Task: estimate the HSE06@PBE result for a sheet of GaTe.
Answer: electron affinity (EA) 3.6 eV

Q: What does DFT-PBE give for Ga2NP (space group P3m1, no. 156)?
A: The average volume per atom is 16 A^3/atom.

Task: estimate the PET-OMat-S (machine-learned potential) result for Pd5CuSn6 (space group P-3m1).
Answer: average volume per atom 20 A^3/atom

Q: What does DFT (LDA) give for nickel oxide (space group R-3m, no. 166)?
A: The average volume per atom is 8 A^3/atom.
In the lab, NiO (Fm-3m) shows a volume of 9.11 Å³/atom (diffraction).

Q: What does MS2 give for B2 InPd?
A: The average volume per atom is 17 A^3/atom.

Q: What does DFT-PBE give for MnFe2Co4Ni5 (space group Pmm2)?
A: The average DOS within approximately ±0.4 eV of the Fermi level is 1.007 states/eV per atom, the spin polarization near EF is -36.55 % and the largest on-site spin moment is 3.051 μB.

Q: What does DFT (LDA) give for Pb3S2Se (space group I4/mmm, no. 139)?
A: The K0 is 63 GPa.

Q: What does MACE-MPA-0 (machine-learned potential) give for HfZr2CN2 (space group I4mm) (+0.8% biaxial strain in the (001) plane)?
A: The strain energy is 2.708 meV per atom and the avg. in-plane stress (+ = tension) is 4.357 GPa.

Task: estimate the PET-OMAD-S (machine-learned potential) result for Al2NP (space group P3m1, no. 156) (biaxial ε∥ = -2%, (11-20) plane) (remark: without LO-TO splitting).
Answer: maximum zone-center phonon frequency (no LO-TO splitting) 671 cm-1

Q: What does DFT (r2SCAN) give for laffittite (HgAgAsS3) (biaxial ε∥ = -1.5%, (001) plane)?
A: The calculated bandgap is 1.5 eV.
As measured, unstrained HgAgAsS3 (Cc) has an optical gap of 1.9 eV (at an unstated temperature).

Task: estimate the DFT (LDA) result for AgSbSSe (space group R3m, no. 160).
Answer: formation energy per atom 0.0 eV per atom

Q: What does DFT (r2SCAN) give for CsNC (space group Amm2, no. 38) (remark: without LO-TO splitting)?
A: The maximum zone-center phonon frequency (no LO-TO splitting) is 2132 cm-1.

Q: What does PET-OMat-S (machine-learned potential) give for germanium monosulfide (space group F-43m, no. 216) (remark: doubtful: it includes the strain energy of another functional's geometry)?
A: The relative energy E_rel (reference: Pnma structure) is 270.5 meV per atom.

Task: estimate the DFT-PBEsol result for ordered Sn0.5Ge0.5S0.5Te0.5 (space group R3m, no. 160) (biaxial ε∥ = -2.4%, (0001) plane).
Answer: average volume per atom 25 A^3/atom

Task: estimate the DFT (LDA) result for monoclinic CoGe (space group C2/m).
Answer: minimum distance from Co to any other atom 2.324 Å

Task: estimate the DFT-PBE result for ordered Ba0.5Sr0.5HfO3 (space group P4/mmm, no. 123) (biaxial ε∥ = +1.6%, (110) plane) (remark: doubtful).
Answer: harmonic mean of the directional hole effective masses 1.193 m0

Q: What does MACE-MPA-0 (machine-learned potential) give for CdAl2Bi2 (space group Cmmm) (remark: without LO-TO splitting)?
A: The maximum zone-center phonon frequency (no LO-TO splitting) is 227 cm-1.

Q: What does rev-vdW-DF2 give for Mo3W2Nb (space group C2/m, no. 12) (biaxial ε∥ = +0.8%, (010) plane)?
A: The average DOS within approximately ±0.2 eV of the Fermi level is 0.471 states/eV per atom.

Task: estimate the PET-MAD-S 1.6+D3(BJ) (machine-learned potential) result for Sc2InGaY2N6 (space group C2).
Answer: K0 163 GPa

Q: What does PET-MAD-S 1.6 (machine-learned potential) give for ordered In0.5Ga0.5Sb (space group F-43m, no. 216)?
A: The GH is 23.66 GPa, the modulus of elasticity (Hill average) is 60.19 GPa, the maximum phonon frequency at Γ (simulation cell) is 199.8 cm-1, the energy relative to the R3m ordering is -0.055 meV per atom, the Poisson's ratio (Hill) is 0.272 and the Vickers hardness (empirical model) is 3.573 GPa.

Q: What does PET-OMat-S (machine-learned potential) give for ordered HfTa0.5Nb0.5C2 (space group C2/m, no. 12) (remark: without LO-TO splitting)?
A: The maximum zone-center phonon frequency (no LO-TO splitting) is 692 cm-1.

Task: estimate the DFT-PBEsol result for a 2D sheet of ordered Mo0.25W0.75S0.5Se1.5.
Answer: length of lattice vector a 6.479 Å, b 11.21 Å, mean nearest-neighbour distance 2.458 Å, thickness between the outermost atoms 3.395 Å, shortest S nearest-neighbour distance 2.396 Å and distance from S to its farthest first-shell neighbor 2.404 Å

Task: estimate the DFT-PBEsol result for InAgK2F6 (space group Fm-3m, no. 225).
Answer: lowest q = 0 optical phonon frequency ν_opt (minus sign if imaginary) -100.8 cm-1, ⟨ε∞⟩ 2.512, n∞ (orientational average) 1.585 and birefringence Δn (ne − no) 0.000

Task: estimate the PET-MAD-S 1.6+D3(BJ) (machine-learned potential) result for Ga4Al2P3As3 (space group P1, no. 1) (-3% uniaxial deformation along [010]).
Answer: average volume per atom 21 A^3/atom